Computed values

1. trigonal Sn3S4Se2 (P-3m1), under biaxial strain of -0.75% in the (0001) plane: MACE-MPA-0+D3(BJ) (machine-learned potential) mean atomic volume 23.3 Å3/atom
2. trigonal Ga2AlIn3N6 (P31m), uniaxially strained by -3% along [0001]: PBEsol mean atomic volume 13.0 Å3/atom
3. orthorhombic Bi3Rb2 (Fmmm): HSE06 theoretical VBM–CBM gap 0.00 eV
4. orthorhombic Ni3Co3Mg2C2 (Pmmm): MACE-MPA-0 (machine-learned potential) frequency of the lowest Γ-point optical mode (negative values denote imaginary frequencies) 88.75 cm⁻¹
5. hexagonal SrKCO3F (P-6m2), under biaxial strain of +1% in the (0001) plane: PBEsol CBM effective mass 0.59 m_e
6. monoclinic cuprous aluminum chloride (CuAlCl4) (P2/m): r2SCAN (remark: doubtful) harmonic mean of the directional hole effective masses 4.955 m_e
7. Pt3NiSi4 (Pm), +2% biaxial strain in the (001) plane, other dimensions held: PET-MAD-S 1.6 (machine-learned potential) elastic strain energy 12.78 meV atom⁻¹, ⟨σ∥⟩ (tension positive) 6.839 GPa
8. MgAl2H8, sheet: LAK ionisation energy 8.24 eV
9. hexagonal Ga2TeSe (P-6m2): HSE06@PBE theoretical smallest direct gap 0.749 eV; vs measured: GaTe0.5Se0.5 (alloy, monoclinic, C2/m): band gap 1.8 eV (nanostructure, photoluminescence)
10. Cd2HgS3 (Imm2): SevenNet-0 (machine-learned potential) polycrystalline shear modulus in the Voigt-Reuss-Hill approximation 9.88 GPa, isotropic Young's modulus in the Voigt–Reuss–Hill (VRH) scheme 27.77 GPa, Poisson's ratio (Voigt–Reuss–Hill average) 0.406, polycrystalline longitudinal elastic wave velocity vl 3.388 km s⁻¹, transverse elastic wave velocity in the polycrystal 1.348 km s⁻¹, elastic Debye temperature θD 152.4 K
11. BiSbS3, sheet: PBEsol (remark: doubtful) EA 5.39 eV
12. monoclinic TiAgS2 (C2/m): PBE (remark: doubtful: it includes the strain energy of another functional's geometry) formation energy -0.96 eV atom⁻¹
13. orthorhombic Al8MoTi3 (Amm2): EAM (force field) polycrystalline shear modulus in the Voigt-Reuss-Hill approximation 21.65 GPa, isotropic Young's modulus in the Voigt–Reuss–Hill (VRH) scheme 57.67 GPa, Poisson's ratio (Voigt–Reuss–Hill average) 0.332, polycrystalline longitudinal elastic wave velocity vl 4.824 km s⁻¹, transverse elastic wave velocity in the polycrystal 2.421 km s⁻¹, elastic Debye temperature θD 314.0 K
14. cubic Pd4DyLi (F-43m), under biaxial strain of -0.75% in the (001) plane: PBEsol mass density 9.671 g/cm3, mean nearest-neighbour distance 2.756 Å, shortest Pd–neighbor distance in the first coordination shell 2.601 Å, distance from Pd to its farthest first-shell neighbor 2.635 Å, relative change in the (001) interplanar spacing 0.779 %
15. trigonal Zn3CdS4 (P3m1), fixed MgZn3S4 cell: HSE06@PBE theoretical VBM–CBM gap 2.79 eV; vs measured: Cd0.25Zn0.75S (alloy, P63mc): band gap 3.2 eV (film, optical absorption)
16. hexagonal silicon diselenide (SiSe2) (P63/mmc): r2SCAN+D3(BJ) (remark: doubtful: it relaxed to a cell whose proportions differ from the given one's by over 8%) D(E) averaged from about 0.2 eV below to about 0.2 eV above EF 0.277 states/eV per atom, total-energy difference E − E_Ibam 524.7 meV atom⁻¹
17. tetragonal AgCsF2 (P4/mmm): PBE mean atomic volume 22.5 Å3/atom
18. AuInFe4Se8 (F-43m): r2SCAN D(E) averaged from about 0.4 eV below to about 0.4 eV above EF 0.556 states/eV per atom, near-EF spin polarization -6.61 %, largest local magnetic moment (spin contribution) 2.089 μB
19. YMn4Pd3O12 (Im-3): PBE+U formation energy -1.79 eV atom⁻¹
20. TaWN2 (P-3m1): LDA (remark: doubtful: it includes the strain energy of another functional's geometry) formation energy -0.98 eV atom⁻¹
21. tetragonal PtFe4 (I4/mmm): EAM (force field) bulk modulus 210 GPa
22. orthorhombic SnZnCdO4 (Imma): WC (remark: doubtful) harmonic mean of the directional hole effective masses 1.908 m_e
23. rhombohedral LuYO3 (R3c), uniaxially strained by -1.5% along [11-20]: PET-MAD-S 1.6+D3(BJ) (machine-learned potential) mean atomic volume 13.8 Å3/atom
24. monoclinic HgAgSbS3 (Cc), fixed AgHgAsS3 cell: LDA harmonic mean of the directional hole effective masses 0.373 m_e